{"compound": "chalcopyrite ZnSnP2", "space_group": "I-42d", "system": "(110) surface, 7.9 Å film", "method": "vdW-DF-cx", "calculated smallest direct gap [eV]": 1.078, "experimental value": "bulk ZnSnP2 (I-42d): band gap = 1.66 eV"}
{"compound": "ZnO", "space_group": "F-43m", "system": "(110) surface, 6.5 Å film", "method": "HSE06@PBE", "calculated smallest direct gap [eV]": 2.952, "experimental value": "bulk ZnO (zinc blende, F-43m): band gap = 3.27 eV"}
{"compound": "GeHfO4(10-10)", "space_group": "No. 186", "system": "5.2 Å film", "method": "SCAN", "calculated smallest direct gap [eV]": 1.488}
{"compound": "CdZnSSe", "space_group": "No. 160", "method": "PBE0@PBE", "calculated smallest direct gap [eV]": 2.875, "experimental value": "Cd0.5Zn0.5S0.5Se0.5 (wurtzite, P63mc): band gap = 2.43 eV (film, 300 K, optical transmission)"}